* Co1 La1 Sr1(100) surface (space group No. 63), d_slab = 7.8 Å: PBEsol calculated bandgap 0.00 eV
* alpha-Mg2C3: MN15-L calculated widest band gap in the vicinity of the Fermi level 1.965 eV, calculated gap between the highest occupied and lowest unoccupied levels 1.965 eV
* Cu1 Si1 Y1(11-20) surface (space group No. 187), d_slab = 8.1 Å: TM (remark: doubtful: it includes the strain energy of another functional's geometry) surface energy per unit area 1.84 J m⁻²
* Zr3TiRh4 (space group P4/mmm), Na substituting for Zr (12-fold site), 1 in 12: r2SCAN unit-cell edge length a 3.146 Å, unit-cell edge length c 13.57 Å, average distance from the dopant site to its 12 nearest neighbors 2.972 Å, atomic volume change ΔΩ/Ω0 -0.527 %
* RbBeI3 (space group C2/m): PET-OMAD-S (machine-learned potential) mean atomic volume 37.5 Å^3/atom
* In1 N6 Sc3 Y2 (space group No. 6), neutral Y vacancy (site 1 of 2), supercell of 24 atoms: r2SCAN average displacement of first-nearest-neighbor atoms away from the defect site 0.099 Å, largest displacement of a host atom 0.179 Å
* Au1 Ir2 Zn3 (space group No. 10): HSE06 Debye temperature (elastic) 323.6 K
* monoclinic Cu2SiS3: HSE06 calculated widest band gap in the vicinity of the Fermi level 2.517 eV, calculated gap between the highest occupied and lowest unoccupied levels 2.517 eV; vs expt.: band gap 2.56 eV (powder)
* Ir1 Ta1 (space group No. 51): mBEEF calculated bandgap 0.00 eV
* Fe6CoGe (space group R-3m), neutral Co vacancy, 32-atom cell: PBEsol+DMFT largest long-lived d-shell local moment in the paramagnetic state 2.256 μB, largest equal-time local magnetic moment of any d shell 2.576 μB
* Ni4AgCu4Sn3 (space group Cm), Al substituting for Sn (next to 2 Ag, 6 Cu and 4 Ni), 1 in 9: r2SCAN DOS near EF (about ±0.4 eV) 0.472 states/eV per atom
* Hf1 Mg1 Sn2(11-20) surface (space group No. 166), d_slab = 8.3 Å: PBEsol WF 3.87 eV
* Ga1 Mg3(311) surface (space group No. 221), d_slab = 11.7 Å: optB86b-vdW WF 3.76 eV
* Ba3Hf2MnO9 (space group P-3m1): HSE06 calculated bandgap 3.61 eV
* La1 Ni4 Y2 Zn2 (space group No. 12): HSE06 DOS near EF (about ±0.2 eV) 0.520 states/eV per atom
* Mg3 Ni4 Ti1(110) surface (space group No. 123), d_slab = 10.5 Å: AM05 DOS near EF (about ±0.2 eV) 0.682 states/eV per atom
* K1 Na2 P1(010) surface (space group No. 59), d_slab = 12.8 Å: HSE06 calculated direct band gap 0.914 eV
* Au3 In4 Sn2 (space group No. 119): PBEsol enthalpy of formation -0.23 eV per atom
* Mo3 Rb1 Se3(0001) surface (space group No. 176), d_slab = 11.2 Å: LDA (remark: doubtful: it includes the strain energy of another functional's geometry) surface energy per unit area 0.99 J m⁻²
* Cu8 Nb1 V3 (space group No. 12): r2SCAN DOS near EF (about ±0.4 eV) 0.689 states/eV per atom, alloy formation enthalpy from the Immm parent compounds NbCu2 and VCu2 1.442 meV atom⁻¹
* Zn3Se2Te (space group Imm2), As substituting for Se, 1 in 10: LDA (remark: doubtful: it includes the strain energy of another functional's geometry) energy of substitution 1.79 eV
* Co2 Ga2 Ge1(10-10) surface (space group No. 164), d_slab = 13.7 Å: r2SCAN mean NN distance 2.377 Å, z_max − z_min of the slab's atomic positions 12.48 Å, shortest interatomic contact 2.270 Å
* Cl4 Cs2 F2 Se1 (space group No. 139), neutral Se vacancy, supercell of 36 atoms: r2SCAN largest displacement of a host atom 0.902 Å
* S2 Sn1 Sr1(010) surface (space group No. 11), d_slab = 10.4 Å: HSE06 calculated direct band gap 1.211 eV